First-principles data

Cr3Si-type V3Ge by MS2 => DOS near EF (about ±0.2 eV) 1.365 states/eV per atom
WMoCSi in P3m1 by DFT-LDA => DOS near EF (about ±0.2 eV) 0.344 states/eV per atom, average electron speed at the Fermi level 4.494 10⁵ m/s
PtSb in P63/mmc, #194, on the lattice of NiSb by r2SCAN meta-GGA => DOS near EF (about ±0.2 eV) 0.289 states/eV per atom, average electron speed at the Fermi level 9.582 10⁵ m/s, isotropically averaged Drude plasma energy 7.119 eV, Drude plasma frequency for light polarized in the basal plane 7.130 eV, unscreened plasma frequency along c 7.095 eV, ρ0λ averaged over transport directions 10.93 10⁻¹⁶ Ω m²
VNb3N4 in P-6m2, #187 by r2SCAN meta-GGA => DOS near EF (about ±0.2 eV) 0.108 states/eV per atom
AgSn3 in P-6m2, #187 by r2SCAN meta-GGA => DOS near EF (about ±0.2 eV) 0.436 states/eV per atom, isotropically averaged Drude plasma energy 8.041 eV, Drude plasma frequency for light polarized in the basal plane 8.636 eV, unscreened plasma frequency along c 6.694 eV, ρ0λ averaged over transport directions 9.360 10⁻¹⁶ Ω m², (ρλ)_ab 8.492 10⁻¹⁶ Ω m²
bcc Rb, +2.4% biaxial strain in the (111) plane by r2SCAN meta-GGA => DOS near EF (about ±0.2 eV) 0.828 states/eV per atom, average electron speed at the Fermi level 8.233 10⁵ m/s, isotropically averaged Drude plasma energy 3.775 eV, Drude plasma frequency for light polarized in the basal plane 3.776 eV, unscreened plasma frequency along c 3.773 eV, ρ0λ averaged over transport directions 27.07 10⁻¹⁶ Ω m² [measured: unstrained Rb (Im-3m): plasma energy 3.65 eV (from optical plasma edge, core polarisation neglected)]
Ta2VN3 in P-6m2, #187 by DFT-LDA => DOS near EF (about ±0.2 eV) 0.097 states/eV per atom
CaGe in Cmcm, #63 by PBEsol+SOC => DOS near EF (about ±0.2 eV) 0.442 states/eV per atom
rock-salt ScAs, -2.4% biaxial strain in the (001) plane by DFT (PBEsol) => DOS near EF (about ±0.2 eV) 0.137 states/eV per atom, isotropically averaged Drude plasma energy 3.323 eV, Drude plasma frequency for light polarized in the basal plane 3.376 eV, unscreened plasma frequency along c 3.215 eV, ρ0λ averaged over transport directions 34.25 10⁻¹⁶ Ω m², (ρλ)_ab 33.24 10⁻¹⁶ Ω m²
MoH2 in I4/mmm, on the lattice of TiH2 by r2SCAN meta-GGA => DOS near EF (about ±0.2 eV) 0.403 states/eV per atom, average electron speed at the Fermi level 5.578 10⁵ m/s, G_VRH 92.35 GPa, Young's modulus E in the Hill approximation 242.4 GPa, elastic stiffness constant C11 352.8 GPa, elastic stiffness constant C12 129.5 GPa
B32 LiAl by RPBE+SOC => DOS near EF (about ±0.2 eV) 0.170 states/eV per atom, average electron speed at the Fermi level 5.419 10⁵ m/s
D022 NbAl3 in I4/mmm, #139 by r2SCAN meta-GGA => DOS near EF (about ±0.2 eV) 0.116 states/eV per atom, isotropically averaged Drude plasma energy 1.643 eV, Drude plasma frequency for light polarized in the basal plane 1.613 eV, unscreened plasma frequency along c 1.702 eV, ρ0λ averaged over transport directions 74.26 10⁻¹⁶ Ω m², (ρλ)_ab 78.87 10⁻¹⁶ Ω m²
ReC2 in P63/mmc, on the lattice of ReB2 by DFT (PBE) => DOS near EF (about ±0.2 eV) 0.562 states/eV per atom
D022 VAl3 in I4/mmm, -0.8% uniaxial strain along [110] by DFT (PBE) (remark: doubtful) => DOS near EF (about ±0.2 eV) 0.196 states/eV per atom
TaWC2 in P-6m2, #187 by WC => DOS near EF (about ±0.2 eV) 0.415 states/eV per atom
Nb3In in Pm-3n by r2SCAN meta-GGA => DOS near EF (about ±0.2 eV) 1.478 states/eV per atom
CoAl in Pm-3m, on the lattice of RuAl by r2SCAN meta-GGA => DOS near EF (about ±0.2 eV) 0.573 states/eV per atom, average electron speed at the Fermi level 4.196 10⁵ m/s, spin polarization near the Fermi level 39.72 %, highest spin magnetic moment among all atomic sites 0.528 μ_B, isotropically averaged Drude plasma energy 4.939 eV, ρ0λ averaged over transport directions 9.910 10⁻¹⁶ Ω m²
TiAl3 in P4/mmm, #123, on the lattice of CoAl3 by WC => DOS near EF (about ±0.2 eV) 0.720 states/eV per atom
B2 RuAl in Pm-3m by DFT (PBEsol) => DOS near EF (about ±0.2 eV) 0.789 states/eV per atom, average electron speed at the Fermi level 5.598 10⁵ m/s, isotropically averaged Drude plasma energy 7.845 eV, ρ0λ averaged over transport directions 5.556 10⁻¹⁶ Ω m²
AuIn2Sn in P-6m2, on the lattice of AuAg2Sn by DFT (PBEsol) => DOS near EF (about ±0.2 eV) 0.343 states/eV per atom, isotropically averaged Drude plasma energy 9.636 eV, Drude plasma frequency for light polarized in the basal plane 9.598 eV, unscreened plasma frequency along c 9.711 eV, ρ0λ averaged over transport directions 7.682 10⁻¹⁶ Ω m², (ρλ)_ab 7.770 10⁻¹⁶ Ω m²
IrO2 in P42/mnm, #136, -2.4% biaxial strain in the (001) plane by BLYP => DOS near EF (about ±0.2 eV) 0.518 states/eV per atom, E(ε) − E(0) 18.54 meV atom⁻¹, average in-plane normal stress (+ tensile, − compressive) -10.93 GPa
Mo2RuCu in P4mm, #99, on the lattice of Ti2RuCu by DFT (PBEsol) => DOS near EF (about ±0.2 eV) 1.046 states/eV per atom, average electron speed at the Fermi level 2.499 10⁵ m/s, isotropically averaged Drude plasma energy 4.066 eV, Drude plasma frequency for light polarized in the basal plane 4.028 eV, unscreened plasma frequency along c 4.141 eV, ρ0λ averaged over transport directions 9.750 10⁻¹⁶ Ω m²
B2 LuAu in Pm-3m by DFT (PBEsol) => DOS near EF (about ±0.2 eV) 0.479 states/eV per atom, average electron speed at the Fermi level 7.145 10⁵ m/s, isotropically averaged Drude plasma energy 5.901 eV, ρ0λ averaged over transport directions 11.37 10⁻¹⁶ Ω m²
FeSe2 in Pnnm, on the lattice of FeTe2 by DFT (PBEsol) (remark: doubtful) => DOS near EF (about ±0.2 eV) 1.200 states/eV per atom
YB6 in Pm-3m, #221 by DFT-LDA => DOS near EF (about ±0.2 eV) 0.116 states/eV per atom
B2 ScRu by r2SCAN meta-GGA => DOS near EF (about ±0.2 eV) 0.793 states/eV per atom, average electron speed at the Fermi level 5.906 10⁵ m/s, isotropically averaged Drude plasma energy 7.669 eV, ρ0λ averaged over transport directions 6.422 10⁻¹⁶ Ω m²
WRu2Al in Fm-3m, on the lattice of NbRu2Al by DFT (PBEsol) => DOS near EF (about ±0.2 eV) 1.199 states/eV per atom, average electron speed at the Fermi level 2.335 10⁵ m/s
δ-HfN by optB88-vdW => DOS near EF (about ±0.2 eV) 0.307 states/eV per atom, average electron speed at the Fermi level 10.91 10⁵ m/s, isotropically averaged Drude plasma energy 9.201 eV, ρ0λ averaged over transport directions 6.580 10⁻¹⁶ Ω m² [measured: HfN (Fm-3m): plasma energy 8.09 eV (film, 295 K, Drude-Lorentz fit to published optical spectra)]
Heusler LiPd2Ge in Fm-3m, #225, -3% uniaxial strain along [001], other dimensions held by DFT (PBEsol) => DOS near EF (about ±0.2 eV) 0.444 states/eV per atom, average electron speed at the Fermi level 7.034 10⁵ m/s, isotropically averaged Drude plasma energy 7.159 eV, Drude plasma frequency for light polarized in the basal plane 7.386 eV, unscreened plasma frequency along c 6.681 eV, ρ0λ averaged over transport directions 7.705 10⁻¹⁶ Ω m²
ScSe in Fm-3m, on the lattice of ScS by RPBE => DOS near EF (about ±0.2 eV) 0.530 states/eV per atom, average electron speed at the Fermi level 7.246 10⁵ m/s, isotropically averaged Drude plasma energy 6.447 eV, ρ0λ averaged over transport directions 9.037 10⁻¹⁶ Ω m²
PtSnO2 in R-3m, #166, on the lattice of PtCoO2 by DFT (PBE) => DOS near EF (about ±0.2 eV) 0.321 states/eV per atom
δ-TiN, +1.6% uniaxial strain along [111] by optB88-vdW => DOS near EF (about ±0.2 eV) 0.439 states/eV per atom, average electron speed at the Fermi level 6.750 10⁵ m/s, isotropically averaged Drude plasma energy 7.491 eV, Drude plasma frequency for light polarized in the basal plane 7.562 eV, unscreened plasma frequency along c 7.346 eV, ρ0λ averaged over transport directions 6.127 10⁻¹⁶ Ω m² [measured: unstrained TiN (Fm-3m): plasma energy 7 eV]